Computed values

1. TaPt3 (space group #221), same cell size and shape as TaRu3: r2SCAN average nearest-neighbor distance ⟨dNN⟩ 2.738 Å, average distance from the Pt site to its 12 nearest neighbors 2.738 Å
2. YLiO2 (space group #166): PBEsol V/N 14.8 Å³ per atom [measured: YLiO2 (P21/c): volume 12.87 Å³/atom (diffraction)]
3. AlB2N2P (space group #156): r²SCAN+D3(BJ)-ATM average DOS within approximately ±0.4 eV of the Fermi level 0.059 states/eV per atom
4. Au3Cu (space group #221), (110) plane strained biaxially by -1%: PBEsol wavenumber of the lowest-lying optical phonon at the Brillouin zone centre (negative if imaginary) 83.19 1/cm
5. AgGaSe2 (space group #115): PBEsol V/N 24.3 Å³ per atom [measured: AgGaSe2 (I-42d): volume 24.42 Å³/atom (diffraction)]
6. Mg2TiSnO6 (space group R3): PBEsol average high-frequency dielectric constant 4.432, long-wavelength refractive index n∞ averaged over polarisation directions 2.105, extraordinary minus ordinary refractive index -0.214
7. PSCl (space group #156): rev-vdW-DF2 wavenumber of the lowest-lying optical phonon at the Brillouin zone centre (negative if imaginary) 92.00 1/cm
8. CaPbCdO2Cl2 (space group #8): r²SCAN+rVV10 electron band mass 0.85 m0
9. thortveitite-type Zn2P2O7: r2SCAN wavenumber of the lowest-lying optical phonon at the Brillouin zone centre (negative if imaginary) 77.68 1/cm
10. SiTe2 (space group #72): HSE06+D3 computed Eg^dir 1.263 eV
11. half-Heusler ZrRhBi: MACE-MPA-0+D3(BJ) (machine-learned potential) GH 59.38 GPa, E_VRH 157.3 GPa, elastic modulus C11 224.6 GPa, elastic modulus C12 111.8 GPa, elastic modulus C44 61.43 GPa, isotropic Poisson ratio (VRH) 0.325
12. LiIrSe2 (space group P-3m1): r2SCAN a-axis length 3.807 Å, cell length c 5.770 Å, density ρ 8.187 g/cm³, average nearest-neighbor distance ⟨dNN⟩ 2.579 Å